Computed values

| formula | symmetry | system | functional | result | lab value |
|---|---|---|---|---|---|
| ordered WTe$_{0.25}$Se$_{1.75}$ | Cm, No. 8 | - | r²SCAN+rVV10 | orientationally averaged effective hole mass (harmonic average) 0.896 m_e; highest zone-center phonon frequency of the computed cell 306.3 cm-1; excess enthalpy over a mechanical mixture of P63/mmc WSe$_{2}$ and P63/mmc WTe$_{2}$ 10.16 meV per atom | - |
| AgGa$_{2}$PTe$_{2}$ | I-4m2, No. 119 | - | r2SCAN | calculated E$_{g}$ (direct) 0.501 eV | - |
| Cu$_{2}$RuW | Cmcm, No. 63 | - | r2SCAN | average volume per atom 13.2 Å³ per atom | - |
| Pd$_{3}$Se$_{5}$Sn | R3, No. 146 | - | HSE06 | average volume per atom 20.2 Å³ per atom | - |
| 4H-CSi | - | at 5 GPa | LDA | average volume per atom 9.9 Å³ per atom | CSi (R3m) at ambient pressure: volume 10.33 Å³/atom (diffraction) |
| CdAsS2Br | C2/m | - | HSE06 | calculated band gap 1.75 eV | - |
| hexagonal CdTe | - | +1.5% shear strain between [11-20] and [1-100] | PBEsol | strain energy E$_{s}$ 0.312 meV per atom; τ 0.198 GPa | - |
| AuGaHgY | F-43m, No. 216 | - | PET-OMat-S (machine-learned potential) | average volume per atom 21.2 Å³ per atom | - |